Computed values

At the r²SCAN+rVV10 level, Li2AgAlAs2 in I-42d, no. 122 shows a bulk modulus B of 63 GPa.
When MgTi2O5 (Cmcm) is measured, the bulk modulus is 165 GPa (karrooite (pseudobrookite type), ordered cations, K' fixed at 4, high-pressure X-ray diffraction). At the r²SCAN+U level, pseudobrookite-type magnesium dititanate shows a bulk modulus B of 177 GPa.
At the r²SCAN level, ScInTe2 in R-3m, no. 166 shows a bulk modulus B of 34 GPa.
At the r²SCAN level, HfPt5Si in P4/mmm, no. 123 shows a bulk modulus B of 241 GPa.
At the r²SCAN+D4 level, BiAsS3 in P21/c, no. 14 shows a bulk modulus B of 22 GPa.
According to r²SCAN, Ti5Os2O2 in P4/mmm, no. 123 has a bulk modulus B of 226 GPa.
At the r²SCAN level, Sr3Ni6As2P4 in Immm, no. 71 shows a bulk modulus B of 77 GPa.
At the r²SCAN level, silver metaantimonate in Pn-3, no. 201 shows a bulk modulus B of 98 GPa.
At the r²SCAN level, K2SrAl4Si4 in I4/mmm, no. 139 shows a bulk modulus B of 32 GPa.
According to r²SCAN, L21 Cu2TiAl has a bulk modulus B of 150 GPa.
At the r²SCAN level, FeIr4Ga3 in R3, no. 146 shows a bulk modulus B of 225 GPa.
According to r²SCAN, TiVMoN3 in P21/m, no. 11 has a bulk modulus B of 335 GPa.
According to r²SCAN, G-phase Mg6Ni16Si7 has a bulk modulus B of 166 GPa.
According to r²SCAN, trigonal potassium fluorogermanate has a bulk modulus B of 34 GPa.
According to r²SCAN, Sc2AsS in I41/amd, no. 141 has a bulk modulus B of 97 GPa.
According to r²SCAN, SnTe3 in R-3m, no. 166 has a bulk modulus B of 50 GPa.
According to r²SCAN+rVV10, CdZn2Sn3N6 in Pna21, no. 33 has a bulk modulus B of 147 GPa.
At the r²SCAN+U level, La2WO6 in P21/c, no. 14 shows a bulk modulus B of 131 GPa.
According to r²SCAN, Ca6Y2O9 in P-3m1, no. 164 has a bulk modulus B of 122 GPa.
At the r²SCAN+rVV10 level, RaZn3Se4 in P3121 shows a bulk modulus B of 49 GPa.
At the r²SCAN+U level, NaLiCa2Mn2V4(PO4)6 in P1, no. 1 shows a bulk modulus B of 107 GPa.
According to r²SCAN+U+rVV10, Ag2Mn(CO3)2 in R-3, no. 148 has a bulk modulus B of 95 GPa.
At the r²SCAN level, Ge7SiO16 in P2, no. 3 shows a bulk modulus B of 20 GPa.
At the r²SCAN level, magnesium diarsenate in C2, no. 5 shows a bulk modulus B of 117 GPa.
According to r²SCAN+rVV10, AuGaTe2 in P-4m2 has a bulk modulus B of 54 GPa.
In experiments on MnGe (cubic B20, P213), the bulk modulus is 106 GPa (powder, neutron diffraction under pressure). According to r²SCAN, manganese monogermanide in P63/mmc, no. 194 has a bulk modulus B of 94 GPa.
According to r²SCAN, In3TaTe4 in I-43m, no. 217 has a bulk modulus B of 19 GPa.
According to r²SCAN, LiScZr11O23 in P1, no. 1 has a bulk modulus B of 186 GPa.
According to r²SCAN+U, Ba2CoMoO6 in Fm-3m has a bulk modulus B of 140 GPa.
According to r²SCAN, MnGa3Nb11WO36 in P1 has a bulk modulus B of 98 GPa.
At the r²SCAN level, KY2Th6Al14Te2 in P-6m2, no. 187 shows a bulk modulus B of 68 GPa.
At the r²SCAN+rVV10 level, CuAlSeS in I212121, no. 24 shows a bulk modulus B of 83 GPa.